Calculated properties

Q: What does B3PW91 give for cubic CsSnI3 (biaxially strained by -2.4% in the (111) plane)?
A: The theoretical minimum vertical band gap is 1.023 eV.

Task: estimate the PBE+D3(BJ) result for BaO [P4/nmm] (on the lattice of PbO).
Answer: theoretical minimum vertical band gap 2.606 eV
As measured, unstrained BaO (NaCl type, Fm-3m) has a smallest direct gap of 3.98 eV (single crystal, 2 K, direct gap at X point).

Q: What does PBE0@PBE give for a two-dimensional (2D) nanosheet of Sn3SO6?
A: The theoretical minimum vertical band gap is 3.914 eV.

Task: estimate the r2SCANh result for ordered Hf0.5Ti0.5O2 [#14] (uniaxial strain ∥ [100]: -2%).
Answer: theoretical minimum vertical band gap 3.497 eV

Q: What does HSE03 give for SbAlSe2Te [#160] (cell parameters taken from SbGaSe2Te)?
A: The theoretical minimum vertical band gap is 0.464 eV.

Q: What does r2SCAN+rVV10 give for HfZrSe4 [C2/m] (-3% uniaxial strain along [100])?
A: The theoretical minimum vertical band gap is 0.324 eV.

Task: estimate the HSE06 hybrid DFT result for GaGe2SbS5 [#156].
Answer: theoretical minimum vertical band gap 0.832 eV

Task: estimate the HSE06@PBE result for δ-GaSe.
Answer: theoretical minimum vertical band gap 1.547 eV
As measured, GaSe (P63mc) has a band gap of 3.0 eV (film, 2 layers, 77 K, scanning tunnelling spectroscopy).